## B<sub>2</sub>NP (P-3m1)
rev-vdW-DF2 results
remark: without LO-TO splitting
top optical phonon: 729 cm-1

## Al<sub>2</sub>NP (P3m1)
PW91 results
remark: doubtful: the k-mesh, or the interpolation on it, may be too coarse; without LO-TO splitting
top optical phonon: 630 cm-1

## HfSiO<sub>4</sub> (I-4m2)
GGA-PBEsol results
remark: without LO-TO splitting
top optical phonon: 803 cm-1
lab value: HfSiO4 (I41/amd): highest zone-centre phonon = 1018 cm⁻¹ (Raman spectroscopy)

## GaPSe4 (I-4), -3.6% biaxial strain in the (001) plane
GGA-PBE results
remark: without LO-TO splitting
top optical phonon: 402 cm-1

## 3R-WS2 (R3m)
GFN1-xTB (tight binding) results
remark: without LO-TO splitting
top optical phonon: 445 cm-1
lab value: WS2 (P63/mmc): highest zone-centre phonon = 438 cm⁻¹ (at 300 K, by infrared reflectance, on a pressed pellet)

## Hf<sub>2</sub>S (P6<sub>3</sub>/mmc)
GGA-PBE results
remark: without LO-TO splitting
top optical phonon: 312 cm-1

## WMo<sub>2</sub> (P-3m1)
PET-OMat-S (machine-learned potential) results
remark: without LO-TO splitting
top optical phonon: 233 cm-1

## Rb<sub>3</sub>Cl<sub>2</sub>I (P-6m2)
MACE-MPA-0+D3(BJ) (machine-learned potential) results
remark: without LO-TO splitting
top optical phonon: 172 cm-1

## CdTaO<sub>3</sub> (Pm-3m), on the lattice of HgTaO3
SevenNet-0 (machine-learned potential) results
remark: without LO-TO splitting
top optical phonon: 479 cm-1

## In<sub>2</sub>NAs (R3m), -3% biaxial strain in the (0001) plane
r²SCAN results
remark: without LO-TO splitting
top optical phonon: 489 cm-1

## Sn2GeSi5 (R3m)
GFN1-xTB (tight binding) results
remark: without LO-TO splitting
top optical phonon: 496 cm-1

## rock-salt ScAs (Fm-3m)
PET-OMat-S (machine-learned potential) results
remark: without LO-TO splitting
top optical phonon: 218 cm-1

## KSnSb (P6<sub>3</sub>mc)
GGA-PBEsol results
remark: without LO-TO splitting
top optical phonon: 175 cm-1

## ordered Cd<sub>0.5</sub>Zn<sub>0.5</sub>BrI (Pmm2)
PBE+D3(BJ) results
remark: without LO-TO splitting
top optical phonon: 211 cm-1

## Zn<sub>6</sub>SSe<sub>5</sub> (C2/m)
PET-OMat-S (machine-learned potential) results
remark: without LO-TO splitting
top optical phonon: 199 cm-1

## SrZnAl<sub>2</sub>As (P3m1)
MACE-MPA-0 (machine-learned potential) results
remark: without LO-TO splitting
top optical phonon: 267 cm-1

## SnGe (Pmma), +2.25% shear strain between [100] and [010]
PET-OMAD-S (machine-learned potential) results
remark: without LO-TO splitting
top optical phonon: 233 cm-1

## ordered PtS<sub>0.5</sub>Te<sub>0.5</sub>, 2D slab
LDA results
remark: without LO-TO splitting
top optical phonon: 280 cm-1

## wurtzite InAs (P6<sub>3</sub>mc), +0.75% shear strain between [1-100] and [11-20]
LDA results
remark: without LO-TO splitting
top optical phonon: 217 cm-1
lab value: InAs (P63mc): highest zone-centre phonon = 217.2 cm⁻¹ (nanostructure, 78 K, Raman scattering)

## ordered CdCl<sub>1.5</sub>Br<sub>0.5</sub> (P-6m2)
GGA-PBE results
remark: without LO-TO splitting
top optical phonon: 276 cm-1

## ordered Hg<sub>0.5</sub>Zn<sub>0.5</sub>Te (P3m1)
GGA-PBE results
remark: without LO-TO splitting
top optical phonon: 186 cm-1

## tiemannite (HgSe)
GGA-PBEsol results
remark: without LO-TO splitting
top optical phonon: 125 cm-1
lab value: highest zone-centre phonon = 132 cm⁻¹ (far-infrared reflectivity)

## Al<sub>6</sub>As<sub>2</sub>PSb<sub>3</sub> (P31m)
SevenNet-l3i5 (machine-learned potential) results
remark: without LO-TO splitting
top optical phonon: 364 cm-1

## CuNiCl<sub>4</sub> (Cmmm)
PET-OMat-S (machine-learned potential) results
remark: doubtful: it relaxed to a cell whose proportions differ from the given one's by over 8%; without LO-TO splitting
top optical phonon: 293 cm-1

## As1 Br1 Zn2 (P3m1)
GGA-PBEsol results
remark: without LO-TO splitting
top optical phonon: 259 cm-1

## Zr<sub>2</sub>WHfSi<sub>4</sub> (Pm)
SevenNet-0 (machine-learned potential) results
remark: without LO-TO splitting
top optical phonon: 392 cm-1

## PbSiGe<sub>2</sub> (P-4m2)
GGA-PBE results
remark: without LO-TO splitting
top optical phonon: 339 cm-1

## ordered Mg<sub>0.5</sub>Zn<sub>0.5</sub>Se<sub>0.25</sub>Te<sub>0.75</sub> (Pmm2), +5.4% shear strain between [001] and [010]
GGA-PBE results
remark: without LO-TO splitting
top optical phonon: 276 cm-1

## ordered Sn<sub>0.125</sub>Si<sub>0.375</sub>Ge<sub>0.5</sub> (P-4m2), -0.8% uniaxial strain along [001]
GFN1-xTB (tight binding) results
remark: without LO-TO splitting
top optical phonon: 345 cm-1

## Pd<sub>3</sub>Au<sub>3</sub>Sn<sub>2</sub> (R3m)
PET-OMat-S (machine-learned potential) results
remark: without LO-TO splitting
top optical phonon: 143 cm-1

## CoZnO<sub>2</sub> (Cm)
MACE-MPA-0 (machine-learned potential) results
remark: without LO-TO splitting
top optical phonon: 484 cm-1

## NbSSe, 2D slab, on the lattice of MoSSe
GGA-PBE results
remark: without LO-TO splitting
top optical phonon: 389 cm-1